Computed values

AlCs₃F₆ in I4/mmm | DFT (r2SCAN) | V/N: 20.1 Å3/atom; vs experiment: AlCs3F6 (Fm-3m): volume = 20.26 Å³/atom (diffraction)